Calculated properties

LaGaTe2 [P21/m, monoclinic]
functional: r2SCANh
electronic part of the relative permittivity (εel): 12.81
minimum optical phonon frequency at q = 0: 51 1/cm
highest zone-centre vibrational frequency including the LO shift: 196 1/cm

Ti3SnO8 [Cmmm, orthorhombic]
functional: r²SCAN
electronic part of the relative permittivity (εel): 6.09
minimum optical phonon frequency at q = 0: -57 1/cm
highest zone-centre vibrational frequency including the LO shift: 800 1/cm

BiMg2O2(PO4) [Cmcm]
functional: r²SCAN
electronic part of the relative permittivity (εel): 3.30
minimum optical phonon frequency at q = 0: 42 1/cm
highest zone-centre vibrational frequency including the LO shift: 1158 1/cm

WSiO5 [C2/c, monoclinic]
functional: HSE
electronic part of the relative permittivity (εel): 3.98
minimum optical phonon frequency at q = 0: -236 1/cm
highest zone-centre vibrational frequency including the LO shift: 1160 1/cm

SrAl2As2O7 [R32, rhombohedral]
functional: HSE
electronic part of the relative permittivity (εel): 2.83
minimum optical phonon frequency at q = 0: 55 1/cm
highest zone-centre vibrational frequency including the LO shift: 1085 1/cm

LaScS3 [Pnma]
functional: r²SCAN
electronic part of the relative permittivity (εel): 7.15
minimum optical phonon frequency at q = 0: 55 1/cm
highest zone-centre vibrational frequency including the LO shift: 388 1/cm
mean polar phonon frequency: 161 1/cm

zircon-type ScAsO4 [I41/amd, tetragonal]
functional: r²SCAN
electronic part of the relative permittivity (εel): 3.84
lowest optical phonon frequency: 96 1/cm
highest zone-centre vibrational frequency including the LO shift: 951 1/cm
polar coupling factor 1/ε(∞) − 1/ε(0): 0.1818

zinc-blende ZnSe [F-43m]
functional: r²SCAN
electronic part of the relative permittivity (εel): 6.40
minimum optical phonon frequency at q = 0: 204 1/cm
highest zone-centre vibrational frequency including the LO shift: 248 1/cm
mean polar phonon frequency: 204 1/cm
expt.: electronic permittivity = 6.1 (300 K)

Li2MnSnSe4 [I-4, tetragonal]
functional: HSE06, on the structure from r2SCAN
electronic part of the relative permittivity (εel): 5.10

palmierite-type K2Sr(SO4)2
functional: r²SCAN
electronic part of the relative permittivity (εel): 2.48
highest zone-centre vibrational frequency including the LO shift: 1210 1/cm

Ca4Bi2O [I4/mmm, tetragonal]
functional: r²SCAN
electronic part of the relative permittivity (εel): 8.69

wadeite-type K2HfSi3O9
functional: HSE
electronic part of the relative permittivity (εel): 2.58
minimum optical phonon frequency at q = 0: 73 1/cm
highest zone-centre vibrational frequency including the LO shift: 1168 1/cm

CaIn2O4 [Pnma]
functional: r²SCAN
electronic part of the relative permittivity (εel): 4.17
lowest optical phonon frequency: 63 1/cm
highest zone-centre vibrational frequency including the LO shift: 660 1/cm
polar coupling factor 1/ε(∞) − 1/ε(0): 0.188

Ca2Hf7O16 [R-3]
functional: PBE0
electronic part of the relative permittivity (εel): 3.97
minimum optical phonon frequency at q = 0: 98 1/cm
highest zone-centre vibrational frequency including the LO shift: 806 1/cm

ScGaO3 [P63cm, hexagonal]
functional: r²SCAN
electronic part of the relative permittivity (εel): 4.17
lowest optical phonon frequency: 115 1/cm
highest zone-centre vibrational frequency including the LO shift: 734 1/cm
polar coupling factor 1/ε(∞) − 1/ε(0): 0.1724

SrSnGeO5 [C2/c, monoclinic]
functional: r²SCAN
electronic part of the relative permittivity (εel): 3.47
minimum optical phonon frequency at q = 0: 56 1/cm
highest zone-centre vibrational frequency including the LO shift: 836 1/cm
lowest polar transverse optical phonon frequency ωTO: 67 1/cm
Δn(0): 0.673

monoclinic LaTaO4
functional: r2SCANh
electronic part of the relative permittivity (εel): 4.47
minimum optical phonon frequency at q = 0: 36 1/cm
highest zone-centre vibrational frequency including the LO shift: 880 1/cm
expt.: electronic permittivity = 4.63 (monoclinic P21/c, ceramic, 300 K, infrared reflectivity fit)

ZnGa2S4 [P-42m]
functional: r²SCAN
electronic part of the relative permittivity (εel): 5.55
minimum optical phonon frequency at q = 0: 99 1/cm
highest zone-centre vibrational frequency including the LO shift: 391 1/cm
mean polar phonon frequency: 205 1/cm

ZrSiO4 [I41/amd, tetragonal]
functional: HSE
electronic part of the relative permittivity (εel): 3.68
minimum optical phonon frequency at q = 0: 146 1/cm
highest zone-centre vibrational frequency including the LO shift: 1110 1/cm
expt.: electronic permittivity = 3.84 (zircon, at optical frequencies, approximate)

Mn2Te3O8 [C2/c]
functional: HSE06, on the structure from r2SCAN+U
electronic part of the relative permittivity (εel): 3.75

BaPbSi2O6 [P21, monoclinic]
functional: r²SCAN
electronic part of the relative permittivity (εel): 3.16
minimum optical phonon frequency at q = 0: 39 1/cm
highest zone-centre vibrational frequency including the LO shift: 1075 1/cm

AgZnGaS3 [Cm, monoclinic]
functional: HSE
electronic part of the relative permittivity (εel): 5.58
minimum optical phonon frequency at q = 0: 49 1/cm
highest zone-centre vibrational frequency including the LO shift: 413 1/cm

K2Mo3O10 [C2/c, monoclinic]
functional: r2SCANh
electronic part of the relative permittivity (εel): 3.04
minimum optical phonon frequency at q = 0: 39 1/cm
highest zone-centre vibrational frequency including the LO shift: 1015 1/cm

LaZrSbO6 [Pna21, orthorhombic]
functional: r2SCANh
electronic part of the relative permittivity (εel): 4.01
minimum optical phonon frequency at q = 0: 71 1/cm
highest zone-centre vibrational frequency including the LO shift: 815 1/cm

InPS4 [I-4, tetragonal]
functional: B3LYP
electronic part of the relative permittivity (εel): 4.63
minimum optical phonon frequency at q = 0: 78 1/cm
highest zone-centre vibrational frequency including the LO shift: 561 1/cm

bixbyite In2O3 [Ia-3]
functional: r²SCAN
electronic part of the relative permittivity (εel): 4.32
minimum optical phonon frequency at q = 0: 98 1/cm
highest zone-centre vibrational frequency including the LO shift: 620 1/cm
expt.: electronic permittivity = 4.08 (single crystal)

BaGd2O4 [Pnma, orthorhombic]
functional: HSE06, on the structure from r2SCAN
electronic part of the relative permittivity (εel): 3.95

SrSn3O4 [P-62c]
functional: HSEsol
electronic part of the relative permittivity (εel): 5.74
minimum optical phonon frequency at q = 0: -98 1/cm
highest zone-centre vibrational frequency including the LO shift: 672 1/cm

Ga3BN4 [Cm, monoclinic]
functional: r²SCAN
electronic part of the relative permittivity (εel): 5.39
minimum optical phonon frequency at q = 0: -175 1/cm
highest zone-centre vibrational frequency including the LO shift: 954 1/cm

wurtzite-stannite Cu2ZnSiS4
functional: r²SCAN
electronic part of the relative permittivity (εel): 6.69
minimum optical phonon frequency at q = 0: 66 1/cm
highest zone-centre vibrational frequency including the LO shift: 540 1/cm
mean polar phonon frequency: 195 1/cm

CaScO(BO3) [Pnma]
functional: r²SCAN
electronic part of the relative permittivity (εel): 3.35
minimum optical phonon frequency at q = 0: 85 1/cm
highest zone-centre vibrational frequency including the LO shift: 1373 1/cm

rutile GeO2 [P42/mnm, tetragonal]
functional: r2SCANh
electronic part of the relative permittivity (εel): 3.83
minimum optical phonon frequency at q = 0: 173 1/cm
highest zone-centre vibrational frequency including the LO shift: 877 1/cm
expt.: electronic permittivity = 4.4 (along c)